DFT results

formula, symmetry, case, functional, remark, result, expt.
Ge5Si, No. 44, -, r²SCAN, -, lattice parameter a 3.983 Å; cell parameter along the b axis 11.94 Å; length of lattice vector c 5.627 Å; ρ 4.854 g/cm³; ⟨d_NN⟩ 2.420 Å; min. Si–1NN distance 2.401 Å, -
anatase-type tin dioxide, -, at a pressure of 9 GPa, PBEsol, doubtful, lattice parameter a 3.962 Å; length of lattice vector c 9.987 Å; ⟨d_NN⟩ 2.029 Å; mean bond length between the Sn site and its 6 nearest neighbours 2.039 Å, -
chalcostibite-type copper antimony diselenide, -, -, PBE, -, lattice parameter a 6.465 Å; cell parameter along the b axis 4.048 Å; length of lattice vector c 15.02 Å; ρ 5.799 g/cm³; ⟨d_NN⟩ 2.478 Å; min. Se–1NN distance 2.416 Å, -
Zr3PbBa2O9, No. 123, at a pressure of 7.5 GPa, PBEsol, -, lattice parameter a 4.111 Å; length of lattice vector c 12.33 Å; ρ 7.170 g/cm³; ⟨d_NN⟩ 2.222 Å; min. Zr–1NN distance 2.033 Å; distance from Zr to its farthest first-shell neighbor 2.067 Å, -
Hf3CN2, No. 164, -, LDA, -, lattice parameter a 3.190 Å; length of lattice vector c 7.788 Å; ρ 13.93 g/cm³; ⟨d_NN⟩ 2.238 Å; min. N–1NN distance 2.230 Å; distance from N to its farthest first-shell neighbor 2.284 Å, -
ScSbSeTe2, -, free-standing 2D crystal, PBE, -, lattice parameter a 4.164 Å; ⟨d_NN⟩ 2.870 Å; geometric thickness (center to center of the outermost atoms) 6.920 Å, -
Si3C2Ge, No. 119, "biaxial ε_∥ = -4.5%, (001) plane", PBEsol, -, lattice parameter a 3.106 Å; length of lattice vector c 15.53 Å; ρ 4.009 g/cm³; ⟨d_NN⟩ 1.952 Å; min. Si–1NN distance 1.866 Å; distance from Si to its farthest first-shell neighbor 1.890 Å, -
wurtzite InP, P63mc, -, PBEsol, -, lattice parameter a 4.145 Å; length of lattice vector c 6.803 Å; ρ 4.782 g/cm³; ⟨d_NN⟩ 2.541 Å, "InP (P63mc): a = 4.142, c = 6.801 Å (nanostructure, X-ray diffraction); InP (cubic -43m, F-43m): density 4787 kg/m³"
Cd3Hg2Se5, I-4m2, -1.2% biaxial strain in the (110) plane, PBEsol, -, lattice parameter a 4.349 Å; length of lattice vector c 30.01 Å; ρ 6.633 g/cm³; ⟨d_NN⟩ 2.638 Å; min. Se–1NN distance 2.634 Å; distance from Se to its farthest first-shell neighbor 2.654 Å, -
Fe3SrO4, No. 167, -, PBE+U, -, lattice parameter a 8.360 Å; length of lattice vector c 10.22 Å, -
Mn12Re12W5, No. 160, -, PBE, -, lattice parameter a 13.16 Å; length of lattice vector c 8.050 Å, -
GaInNSb, No. 26, -2% strain applied along the [001] axis, r²SCAN, -, lattice parameter a 3.992 Å; cell parameter along the b axis 6.966 Å; length of lattice vector c 6.063 Å; ρ 6.309 g/cm³; ⟨d_NN⟩ 2.198 Å; min. Sb–1NN distance 2.629 Å, -